| compound | space group | system | method | remark | result | expt. |
|---|---|---|---|---|---|---|
| VRe2 | Fd-3m, No. 227 | - | BLYP | doubtful | heat of formation 0.12 eV per atom | - |
| TaAu5 | Cmmm, No. 65 | - | r2SCAN | - | Debye characteristic temperature from elastic data 166.1 K | - |
| Zn2CrS4 | Fmm2, No. 42 | - | LDA | - | magnetic moment 0.29 Bohr magnetons per atom | - |
| Li2GeCl4 | I4/mmm, No. 139 | - | HSE06 | - | conduction-band effective mass 0.23 m_0 | - |
| BeAg2GeS4 | I-4, No. 82 | - | SOGGA | - | volume per atom 18.9 Å^3/atom | - |
| Cs2KGaF6 | Fm-3m, No. 225 | - | PBEsol | - | bulk modulus K 39 GPa | - |
| ordered GaInTe2.5Se0.5 | P1, No. 1 | - | AM05 | - | theoretical bandgap energy 0.62 eV | - |
| scheelite-type samarium arsenate | - | - | PBEsol | - | magnetic moment 0.83 Bohr magnetons per atom | - |
| CaRh3Ge2 | P6/mmm, No. 191 | - | HISS | without LO-TO splitting | highest-frequency Γ mode without LO–TO splitting 290 cm^-1 | - |
| TiS2 (titanium disulfide) | P6_3/mmc, No. 194 | - | PET-OMAD-S (machine-learned potential) | doubtful: it includes the strain energy of another functional's geometry | heat of formation -1.21 eV per atom | TiS2 (A (low-temperature solid), P-3m1): formation enthalpy -407.1 kJ/mol, or -1.4064 eV/atom (298 K) |
| C4H10Br2CuN10 | P-1 | at 2 GPa | r2SCAN+D3(BJ) | - | volume per atom 9.8 Å^3/atom | C4H10Br2CuN10 (P-1) at ambient pressure: volume 11.06 Å³/atom (295 K, diffraction) |
| SrPd2Sn2 | P4/nmm, No. 129 | - | optB86b-vdW | - | density of states within about 0.2 eV of the Fermi energy 0.497 states/eV per atom | - |
| Cu2HgSiSSe3 | Cm, No. 8 | - | r2SCAN-L | doubtful: it includes the strain energy of another functional's geometry | heat of formation -0.33 eV per atom | - |
| Ca6Si2NF | Fm-3m, No. 225 | - | LAK | doubtful: it includes the strain energy of another functional's geometry | heat of formation -1.18 eV per atom | - |
| MoSeTe | Pm | -1.5% biaxial strain in the (001) plane | r2SCAN+D3(BJ) | - | density of states within about 0.4 eV of the Fermi energy 0.258 states/eV per atom; strain-induced change in total energy 5.803 meV atom⁻¹; average in-plane stress (σxx + σyy)/2 (tensile > 0) -2.669 GPa | - |
| Hf3PtS4Te4 | R3m | - | r2SCAN | - | mass per unit volume 7.037 g/cm3; average nearest-neighbor distance 2.571 Å; cell length a 7.698 Å; cell length c 18.89 Å; average distance from the Hf site to its 3 nearest neighbors 2.489 Å | - |
| HfNb2P | Cmcm, No. 63 | under 10 GPa | BEEF-vdW | - | volume per atom 16.6 Å^3/atom | - |
| ordered Hg0.4Cd0.6Se0.8Te0.2 | Imm2, No. 44 | -1% (100) biaxial strain | SOGGA11 | - | theoretical min. direct gap 0.727 eV | - |
| ReOF4 | C2/c | - | HSE06 | - | theoretical bandgap energy 3.03 eV | - |
| Pb2V3O8 | C2/m, No. 12 | - | PBEsol | - | heat of formation -2.04 eV per atom | - |
| CuSi | P63/mmc | - | SCAN | doubtful: it includes the strain energy of another functional's geometry | heat of formation 0.43 eV per atom | - |
| Mg2Pb3S3Se2 | Imm2 | at 2 GPa | r2SCAN | - | orientationally averaged effective hole mass (harmonic average) 0.257 m_0 | - |
| CdZrN2 | I4_1/amd, No. 141 | +1.5% axial strain in the [001] direction | HSE06 | - | cell length a 4.525 Å; cell length c 10.14 Å; mass per unit volume 7.412 g/cm3; average nearest-neighbor distance 2.233 Å; shortest N–neighbor distance in the first coordination shell 2.216 Å; distance from nitrogen to the furthest atom in its first coordination sphere 2.285 Å | - |
| hexagonal diamond silicon | P6_3/mmc, No. 194 | - | r2SCAN | - | Debye characteristic temperature from elastic data 657.8 K | Si (Fd-3m): Debye temperature 645 K (single crystal, 280 K) |
| cubic SrVO3 | Pm-3m, No. 221 | - | LDA | doubtful: it includes the strain energy of another functional's geometry | heat of formation -3.18 eV per atom | - |
| Na2Cu2CaBi2 | R-3m, No. 166 | - | PET-MAD-S 1.6 (machine-learned potential) | - | VRH shear modulus G 23.44 GPa; polycrystalline Young's modulus (Hill) 57.23 GPa; C11 93.57 GPa; C12 31.19 GPa; C13 15.45 GPa; C33 35.98 GPa | - |
| IrRh6Cd | P4/mmm | on the lattice of IrRh6Zn | r2SCAN+SOC | - | theoretical bandgap energy 0.00 eV | - |
| PbSb2O6 (lead metaantimonate) | P-31m, No. 162 | - | r2SCAN | - | orientationally averaged effective hole mass (harmonic average) 0.670 m_0 | - |
| CsSbH | C2/m | - | TASK | - | orientationally averaged effective hole mass (harmonic average) 0.712 m_0 | - |
| BaVS3 | Pm-3m | - | rev-vdW-DF2 | - | density of states within about 0.2 eV of the Fermi energy 0.549 states/eV per atom; spin polarization near EF 18.49 % | - |
| Cs2KCrBrCl5 | I4mm, No. 107 | - | BEEF-vdW | doubtful | orientationally averaged effective hole mass (harmonic average) 6.288 m_0 | - |
| CaFe5 | P6/mmm, No. 191 | - | PET-OMat-S (machine-learned potential) | - | C44 58.77 GPa; VRH Poisson's ratio 0.235; isotropic aggregate VP 5.067 km/s; transverse acoustic velocity vT in polycrystalline form 2.981 km/s; Debye characteristic temperature from elastic data 402.1 K | - |